Calculated properties

TiCoCuAl (P4mm, No. 99), under uniaxial strain of +0.5% in the [100] direction
functional: DFT-PBEsol
atomic volume: 13 A^3/atom

ZnIn2SiO6 (P4/mmm, No. 123)
functional: SevenNet-0 (machine-learned potential)
atomic volume: 11 A^3/atom

ZrTi3Si4 (Pm, No. 6), (001) plane strained biaxially by -0.5%
functional: DFT-r2SCAN
atomic volume: 15 A^3/atom

NaZn2 (P6/mmm, No. 191), at 16 GPa
functional: PW91
atomic volume: 15 A^3/atom

Co3Sn2 (R-3m, No. 166), (0001) plane strained biaxially by +4.5%
functional: SevenNet-0 (machine-learned potential)
atomic volume: 16 A^3/atom

SrPbF4 (P4/nmm, No. 129)
functional: PBE+D3(BJ)
atomic volume: 17 A^3/atom

Sr2HfRuO6 (P4/mmm, No. 123), at 5 GPa
functional: DFT-PBEsol
atomic volume: 13 A^3/atom

Co5Pd (R32, No. 155), under uniaxial strain of -1% in the [1-100] direction
functional: DFT-PBEsol
atomic volume: 11 A^3/atom

InGaO3 (Cm, No. 8), under uniaxial strain of +3% in the [001] direction
functional: DFT-PBEsol
atomic volume: 12 A^3/atom
lab value: unstrained InGaO3 (P63/mmc): volume 11.42 Å³/atom (diffraction)

zinc-blende CdS (F-43m), -0.5% biaxial strain in the (110) plane
functional: DFT-PBEsol
atomic volume: 25 A^3/atom
lab value: unstrained CdS (F-43m): volume 24.81 Å³/atom (diffraction)

KH3F4 (R-3c, No. 167)
functional: PET-MAD-S 1.6 (machine-learned potential)
remark: doubtful: it relaxed to a cell whose proportions differ from the given one's by over 8%
atomic volume: 11 A^3/atom
lab value: volume 11.86 Å³/atom (diffraction)

AgCu3O2 (R-3m)
functional: PBE+U
remark: doubtful: it relaxed to a cell whose proportions differ from the given one's by over 8%
atomic volume: 15 A^3/atom